First-principles data

C<sub>4</sub>H<sub>12</sub>Br<sub>4</sub>FeP (space group F-43m) (at 1.5 GPa) was studied in r2SCAN+D3(BJ), where its net magnetic moment μ equals 0.23 μB/atom. AlMnLa<sub>3</sub>S<sub>7</sub> (space group P6<sub>3</sub>) (opposite spins on successive (0001) layers) was studied in PBEsol+SOC, where its net magnetic moment μ equals 0.00 μB/atom. FeLaSe<sub>3</sub> (space group Pnma) (FM state) was studied in r²SCAN, where its net magnetic moment μ equals 0.77 μB/atom. Within rev-vdW-DF2, HfVSe<sub>3</sub>Te (space group Pm) is found to have a net magnetic moment μ of 0.21 μB/atom. Within HSE06, Cr<sub>7</sub>LaO<sub>12</sub> (space group Im-3) is found to have a net magnetic moment μ of 1.05 μB/atom. Cu<sub>3</sub>SnO<sub>4</sub> (space group Fmm2) was studied in PBEsol, where its net magnetic moment μ equals 0.09 μB/atom. Within LDA, MnLaNP (space group P4/nmm) (under biaxial strain of +1.5% in the (001) plane) is found to have a net magnetic moment μ of 0.08 μB/atom. MnCoPd2Ni2 (space group P2/m) (+1.5% uniaxial strain along [010], other dimensions held) was studied in r²SCAN, where its net magnetic moment μ equals 1.31 μB/atom. Within MS-B86bl, Zn<sub>2</sub>Pd<sub>9</sub>Fe (space group P4/mmm) is found to have a net magnetic moment μ of 0.37 μB/atom. Within PBEsol, CoLaGe (space group P4/nmm) (under biaxial strain of -0.75% in the (001) plane) is found to have a net magnetic moment μ of 0.12 μB/atom. Within PBEsol+SOC, FeTlH<sub>6</sub> (space group R-3) (remark: not the ground state) is found to have a net magnetic moment μ of 0.23 μB/atom. Within LDA, PuNTe (space group P4/nmm) (under biaxial strain of +3% in the (001) plane) is found to have a net magnetic moment μ of 1.17 μB/atom. Within PBEsol, ZnRh<sub>5</sub>Co<sub>4</sub> (space group P4/mmm) is found to have a net magnetic moment μ of 0.73 μB/atom. Within r²SCAN, TaMn2Ga (space group P4/mmm) (+3.6% biaxial strain in the (001) plane, other dimensions held) (remark: doubtful: the cells may be in different spin or electronic states, so their differences needn't come from the stated change) is found to have a net magnetic moment μ of 1.11 μB/atom. Within r2SCAN-L, CrAu6In (space group P4/mmm) (spins alternating (100) planes) is found to have a net magnetic moment μ of 0.00 μB/atom. Within r2SCAN+rVV10, Al<sub>2</sub>Co<sub>4</sub>RuCr (space group R-3m) is found to have a net magnetic moment μ of 1.00 μB/atom. Co2B (space group Fddd) (spins ferromagnetic) was studied in PBEsol, where its net magnetic moment μ equals 0.64 μB/atom. Measurements on Co2B (I4/mcm) find a saturation moment per atom of 0.5222 μB (single crystal, easy-axis spontaneous magnetization from Arrott-Belov plots). Within r²SCAN, MnPt2Co3 (space group C2/m) (-0.75% uniaxial strain along [010]) is found to have a net magnetic moment μ of 1.76 μB/atom. Hf2TaV3C4 (space group P-3m1) was studied in optB88-vdW+SOC, where its net magnetic moment μ equals 0.20 μB/atom. Al<sub>2</sub>Ir<sub>2</sub>FeMnHf<sub>2</sub> (space group P-4m2) was studied in SCAN+rVV10, where its net magnetic moment μ equals 0.50 μB/atom. Within rVV10, VZrS<sub>3</sub>Se (space group Pm) (uniaxial strain ε = +0.75% along [010]) is found to have a net magnetic moment μ of 0.17 μB/atom. Within r2SCAN+SOC, TiGaO3 (space group R3c) is found to have a net magnetic moment μ of 0.20 μB/atom. Within v2-sregTM, ZnCu<sub>2</sub>O<sub>4</sub> (space group Fd-3m) is found to have a net magnetic moment μ of 0.57 μB/atom. Ni<sub>2</sub>Pd<sub>4</sub>Ti<sub>2</sub>B (space group I4/mmm) was studied in HSE06, where its net magnetic moment μ equals 0.34 μB/atom. NbVO<sub>4</sub> (space group P-4m2) was studied in rev-vdW-DF2, where its net magnetic moment μ equals 0.33 μB/atom. Within r²SCAN, PuSe2 (space group P4/nmm) (+1.5% biaxial strain in the (001) plane, other dimensions held) is found to have a net magnetic moment μ of 1.63 μB/atom. AlGaMn<sub>4</sub>N<sub>2</sub> (space group P-6m2) was studied in r²SCAN, where its net magnetic moment μ equals 1.49 μB/atom. Within HSE06, CoGeF4 (space group C2/c) (at 3 GPa) is found to have a net magnetic moment μ of 0.50 μB/atom. Within OFR2, Co2NiAg3 (space group P3m1) (+2% biaxial strain in the (0001) plane, other dimensions held) is found to have a net magnetic moment μ of 0.71 μB/atom. Within HSE06, AlCoIrMn (space group P4<sub>2</sub>22) is found to have a net magnetic moment μ of 1.30 μB/atom. Within r²SCAN, Ni<sub>6</sub>SnCo (space group P4/mmm) is found to have a net magnetic moment μ of 0.57 μB/atom. Within BEEF-vdW, Ni<sub>3</sub>Pt<sub>3</sub>Fe (space group R3m) is found to have a net magnetic moment μ of 0.80 μB/atom.